First-principles data

When KNaPuCl₆ (#8) is calculated with MGGAC, the calculated band gap is 0.91 eV.

We ran PBEsol on KUF₆ (#148) and found that its density is 4.826 g/cm³, its mean distance to the nearest neighbour is 2.172 Å, its lattice constant a is 7.652 Å, its lattice constant c is 7.963 Å and its mean distance from the K site to its 12 nearest neighbours is 3.025 Å.

We ran r2SCAN+D3(BJ) on C₉H₅N (#2) (+1.5% biaxial (001) strain at constant perpendicular cell length) and found that its mean distance to the nearest neighbour is 1.148 Å, its shortest distance from H to its first shell of neighbours is 1.081 Å and its longest distance from H to its first shell of neighbours is 1.085 Å.

In experiments on InP (F-43m), the band gap is 1.35 eV (300 K) and the hole mass is 0.56 m_e (300 K). When zinc blende InP (#216) is calculated with HSE06, the calculated smallest direct gap is 1.404 eV and the hole mass (harmonic mean over directions) is 0.181 m_e.

We ran HSE06 on CoPt₇ (#225) (remark: doubtful; without LO-TO splitting) and found that its highest zone-center phonon is 206 cm⁻¹.

We ran vdW-DF-C09 on Sr₂PtAuIn₁₂ (#139) and found that its volume is 26.2 Å³ per atom.

We ran MACE-MPA-0 (machine-learned potential) on Co5Pt4Ni (Pmmm) and found that its lowest optical phonon at the zone centre (negative if imaginary) is 49.17 cm⁻¹.

In the lab, U (Cmcm) shows a volume of 20.58 Å³/atom (diffraction). When U (Cmcm) is calculated with MACE-MPA-0 (machine-learned potential), the volume is 19.6 Å³ per atom.